Calculated properties

LDA (VWN) predicts that hexagonal Co3NiCu3Ag [P-6m2] has a magnetization M of 0.64 μB/atom.
GFN1-xTB (tight binding) gives 2H-WSe2 ((0001)-plane biaxial strain: -0.5%) a volume of 18.7 Å³/atom. Experiment gives unstrained WSe2 (P63/mmc) a volume of 20.15 Å³/atom (diffraction).
PBEsol gives trigonal FeNi2O3 [P-3m1] (remark: not the ground state) a largest on-site spin moment of 3.494 μ_B.
SevenNet-0 (machine-learned potential) predicts that a two-dimensional crystal of Mo3S4Se2 (in-plane εxx = εyy = +0.5%) has a minimum optical phonon frequency ω_min at the Γ point (imaginary modes negative) of 72.98 cm-1.
PBEsol gives cubic BaSrTi2O6 [Fm-3m] ([111] axis strained uniaxially by +3%) a calculated direct band gap of 1.720 eV. In the lab, BaSrTi2O6 (alloy, Pm-3m) shows a smallest direct gap of 3.96 eV (film, optical transmittance).
MACE-MPA-0 (machine-learned potential) predicts that In2GaAlS6 [R3] has a minimum optical phonon frequency ω_min at the Γ point (imaginary modes negative) of 56.21 cm-1.
LDA predicts that monoclinic Re4S3Se3Te2 [Pm] has a density of electronic states g(E) within roughly 0.4 eV on either side of the Fermi level of 0.315 states/eV per atom.
PBE predicts that triclinic HfGeZr2O8 [P1] ([100] axis strained uniaxially by -1.5%) has an E(ε) − E(0) of 1.790 meV/atom and an axial stress under uniaxial loading (tensile positive) of -3.172 GPa.
WC predicts that SrIBr [P4/nmm] (at 1 GPa) has a calculated direct band gap of 3.129 eV. As measured, SrIBr (Pnma) at ambient pressure has an optical gap of 5.7 eV (78 K).
PBE+D4 gives monoclinic CuCd2ZnO4 [Pm] a density of electronic states g(E) within roughly 0.2 eV on either side of the Fermi level of 0.424 states/eV per atom, a spin polarisation near the Fermi level of -88.34 % and a largest on-site spin moment of 0.586 μ_B.
LDA gives tetragonal SiS2 [I-42d] (+1.5% (001) biaxial strain, out-of-plane dimension fixed) an E(ε) − E(0) of 1.392 meV/atom and an average in-plane stress (tensile positive) of 0.810 GPa.
PBE+U gives tetragonal Mg2CoGe2O7 [P-42_1m] a largest on-site spin moment of 2.700 μ_B.
PBE predicts that rock-salt HfC [Fm-3m] (remark: without LO-TO splitting) has a top zone-centre optical mode of 428 cm-1.
PET-MAD-S 1.6+D3(BJ) (machine-learned potential) gives cubic Ba2SnPbO6 [Fm-3m] ((001)-plane biaxial strain: -2%) an E(ε) − E(0) of 11.99 meV/atom and an average in-plane stress (tensile positive) of -6.659 GPa.
r2SCAN gives Zn2SbBr [R-3m] (on the lattice of Zn2AsBr) (remark: doubtful) a density of electronic states g(E) within roughly 0.2 eV on either side of the Fermi level of 0.242 states/eV per atom and a Fermi velocity averaged over the Fermi surface of 9.260 10⁵ m/s.
PBEsol gives orthorhombic SnGeSi2O8 [Pmmm] a unit-cell edge length a of 2.874 Å, a b-axis lattice constant of 6.200 Å, a cell parameter along the c axis of 6.299 Å, a D_calc of 5.555 g/cm³, an average nearest-neighbor distance of 1.831 Å and a min. Ge–1NN distance of 1.906 Å.
LAK gives tetragonal Li2BiAsO6 [P4/m] a calculated band gap Eg of 0.00 eV.
PBEsol predicts that hcp Li (remark: doubtful) has an average nearest-neighbor distance of 3.064 Å, a cell parameter along the c axis of 5.000 Å and an average distance from the Li site to its 12 nearest neighbors of 3.066 Å. Measurements on it find a = 3.111, c = 5.093 Å (78 K, diffraction).
PBEsol gives rhombohedral Sr2N [R-3m] ([0001] axis strained uniaxially by +2.4%) a minimum optical phonon frequency ω_min at the Γ point (imaginary modes negative) of 99.91 cm-1.
HSE06 gives CdZn4O5 [I-4m2] a calculated band gap Eg of 1.86 eV.
PBEsol predicts that HfZrSiGe [Pm] has a heat of formation of -0.88 eV per atom.
LDA gives tetragonal BaCaTi2O6 [P4/mmm] ((001)-plane biaxial strain: +1.5%) a calculated band gap Eg of 1.70 eV.
PBE gives a two-dimensional crystal of ZrSnS4 (same cell size and shape as ZrSnSe4) an E_vac − E_CBM of 6.29 eV.
PBEsol gives a two-dimensional crystal of GeS (in-plane εxx = εyy = +1.5%) an E_vac − E_CBM of 3.43 eV.